Computed values

With rev-vdW-DF2, we obtain for a freestanding sheet of Mg2Br3F an average electron effective mass of 0.51 mₑ. With PBEsol, we obtain for Hf2ZrTiN4 (P2/m) (-1.5% biaxial strain in the (001) plane, other dimensions held) an electronic DOS in a window of about ±0.2 eV centered on the Fermi energy of 0.365 states/eV per atom, an E(ε) − E(0) of 10.43 meV/atom and an average of the two in-plane principal stresses (tension taken as positive) of -10.22 GPa. With PBEsol, we obtain for SnGe3 (P3m1) a lattice constant a of 4.154 angstrom, a lattice parameter c of 6.875 angstrom, a ρ of 5.440 g cm⁻³, a mean distance to the closest neighbouring atom of 2.514 angstrom, a shortest Sn–neighbor distance in the first coordination shell of 2.590 angstrom and a maximum first-shell bond length around tin of 2.651 angstrom. With PBEsol, we obtain for SnGeSi2O8 (C2) (+1.6% uniaxial strain along [100]) an average electron effective mass of 0.61 mₑ. With PBE, we obtain for TaNbTe5 (Pm) (at 8 GPa) a ρ of 7.319 g cm⁻³, a mean distance to the closest neighbouring atom of 2.672 angstrom, a shortest Ta–neighbor distance in the first coordination shell of 2.581 angstrom, a maximum first-shell bond length around tantalum of 2.832 angstrom and a change in cell volume of -18.26 %. Calculations on SrCr2As2 (I4/mmm) (+3.6% uniaxial strain along [001], other dimensions held) with r2SCAN (remark: doubtful: it relaxed to a cell whose proportions differ from the given one's by over 8%) yield a magnetic moment per atom of 0.00 Bohr magnetons per atom. Calculations on Cd5S3SeTe (Imm2) (at 4 GPa) with mBJ yield a calculated smallest direct gap of 1.814 eV. With MACE-MPA-0 (machine-learned potential), we obtain for CoTiF6 (Fm-3m) (-4.5% biaxial strain in the (001) plane, other dimensions held) (remark: not the ground state) an E(ε) − E(0) of 49.72 meV/atom and an average of the two in-plane principal stresses (tension taken as positive) of -13.21 GPa. With PBEsol, we obtain for a freestanding sheet of CaMg2Cl6 a mean distance to the closest neighbouring atom of 2.519 angstrom, a z_max − z_min of the atomic positions of 2.853 angstrom, a lattice constant a of 3.741 angstrom, a unit-cell edge length b of 19.59 angstrom and a mean bond length between the Cl site and its 3 nearest neighbours of 2.576 angstrom. With GFN1-xTB (tight binding), we obtain for Ge3Si2C (P3m1) (-1.5% biaxial strain in the (0001) plane) an electronic DOS in a window of about ±0.2 eV centered on the Fermi energy of 0.096 states/eV per atom, an E(ε) − E(0) of 4.523 meV/atom and an average of the two in-plane principal stresses (tension taken as positive) of -2.477 GPa. As measured, unstrained NiFe (P4/mmm) has a volume of 11.49 Å³/atom (diffraction). With PBE, we obtain for NiFe (P4/nmm) (+2% biaxial strain in the (110) plane) a V/N of 11.4 Å3/atom. Calculations on Ga7P3Sb4 (R3m) (+1% uniaxial strain along [0001]) with PBEsol yield a lattice constant a of 4.114 angstrom, a lattice parameter c of 71.49 angstrom, a ρ of 5.078 g cm⁻³, a mean distance to the closest neighbouring atom of 2.474 angstrom, a shortest Sb–neighbor distance in the first coordination shell of 2.579 angstrom and a maximum first-shell bond length around antimony of 2.671 angstrom. With PET-OMAD-S (machine-learned potential), we obtain for La3Ag3Si2Ge (P-6) (+0.5% biaxial strain in the (0001) plane) an E(ε) − E(0) of 0.309 meV/atom and an average of the two in-plane principal stresses (tension taken as positive) of 0.451 GPa. In experiments on SrTiO3 (Pm-3m), the electron mass is 1.8 mₑ (roughly, a density-of-states mass, at light doping, below 9 K, from the electronic specific heat, on Nb-doped single crystals). Calculations on cubic SrTiO3 with LDA yield an average electron effective mass of 0.52 mₑ. With PBE, we obtain for Cs2Au2Br3Cl3 (Fmm2) (-2.4% biaxial strain in the (100) plane) a lattice constant a of 11.22 angstrom, a unit-cell edge length b of 11.41 angstrom, a lattice parameter c of 10.63 angstrom, a ρ of 4.909 g cm⁻³ and a mean distance to the closest neighbouring atom of 2.721 angstrom. With PBE, we obtain for Pt3Cd3Sn2 (Pmm2) (+2% biaxial strain in the (001) plane) a V/N of 21.4 Å3/atom. Calculations on ScAlB2N4 (P1) (P1 order with 56% unlike pairs) with r2SCAN (remark: doubtful: it includes the strain energy of another functional's geometry) yield an E_form of -1.43 eV per atom. With HSE06@PBE, we obtain for ordered Hg0.25Mg0.75S (Cm) a calculated electronic band gap of 2.65 eV. With optB88-vdW, we obtain for a freestanding sheet of WSSe (remark: doubtful) an electron affinity (EA) of 3.56 eV. Calculations on CoNi3Sn8 (P4/mmm) with SevenNet-l3i5 (machine-learned potential) yield a minimum optical phonon frequency ω_min at the Γ point (imaginary modes negative) of 30.07 cm-1. With PBE, we obtain for CdMn2Te3 (P-3m1) an electronic DOS in a window of about ±0.4 eV centered on the Fermi energy of 0.290 states/eV per atom and a max. atomic spin moment m_s of 4.143 Bohr magnetons. Calculations on rock salt TiN with PBEsol yield an electronic DOS in a window of about ±0.2 eV centered on the Fermi energy of 0.403 states/eV per atom and a ⟨v_F⟩ of 7.327 10⁵ m/s. Calculations on a freestanding sheet of MoTe2 with revPBE+SOC (remark: without LO-TO splitting) yield a maximum zone-center phonon frequency (no LO-TO splitting) of 279 cm-1. With PBE0@PBE, we obtain for GeSi3O8 (Immm) (at 4 GPa) a calculated electronic band gap of 6.85 eV.